First-principles data

Task: estimate the GGA-PBE result for CaCu5 (space group P6/mmm).
Answer: density 6.427 g/cm³, mean distance to the nearest neighbour 2.586 Å, lattice constant a 5.131 Å, lattice constant c 4.055 Å and mean distance from the Cu site to its first shell of neighbours 2.529 Å
Experiment gives it a = 5.082, c = 4.078 Å.

Task: estimate the GGA-PBEsol result for CsPbI₂Br perovskite (space group P4/mmm, no. 123).
Answer: density 4.855 g/cm³, mean distance to the nearest neighbour 3.284 Å, lattice constant a 6.273 Å, lattice constant c 5.857 Å and shortest distance from Pb to another atom 2.928 Å

Task: estimate the GGA-PBEsol result for orthorhombic MnSeO₄ (space group Cmcm, no. 63) (AFM stacking of FM (001) layers).
Answer: density 4.251 g/cm³ and mean distance to the nearest neighbour 1.740 Å
Experiment gives MnSeO4 (α, NiSO4 type, Cmcm) a density of 4.175 g/cm³ (X-ray density).

Task: estimate the GGA-PBE result for fcc In.
Answer: density 6.964 g/cm³, mean distance to the nearest neighbour 3.383 Å, lattice constant a 4.784 Å and mean distance from the In site to its 12 nearest neighbours 3.383 Å
In experiments on In (face-centred tetragonal, I4/mmm), the density is 7.3 g/cm³ (293.2 K).

Task: estimate the GGA-PBEsol result for trigonal EuAl₂Si₂ (space group P3̄m1, no. 164).
Answer: density 4.232 g/cm³, mean distance to the nearest neighbour 2.603 Å, lattice constant a 4.161 Å, lattice constant c 6.856 Å and mean distance from the Eu site to its 6 nearest neighbours 2.993 Å
Experiment gives it a = 4.181, c = 7.259 Å (powder, X-ray diffraction).

Task: estimate the GGA-PBE result for WHf2SnS8 (space group C2/m).
Answer: density 5.446 g/cm³, mean distance to the nearest neighbour 2.481 Å, lattice constant a 12.13 Å, lattice constant b 7.273 Å, lattice constant c 7.490 Å and β of the conventional cell 122.3 °

Task: estimate the GGA-PBEsol result for orthorhombic ordered Si₀.₁Ge₀.₉ (space group Imm2, no. 44).
Answer: density 4.998 g/cm³, mean distance to the nearest neighbour 2.439 Å, lattice constant a 4.005 Å, lattice constant b 20.01 Å, lattice constant c 5.653 Å and mean distance from the Si site to its 4 nearest neighbours 2.416 Å

Q: What does GGA-PBEsol give for Cs2IBr (space group Fm-3m) (-1.6% biaxial strain in the (001) plane)?
A: The density is 4.730 g/cm³, the mean distance to the nearest neighbour is 3.778 Å, the shortest distance from I to its first shell of neighbours is 3.778 Å, the longest distance from I to its first shell of neighbours is 3.778 Å and the strain normal to the (001) plane is 0.954 %.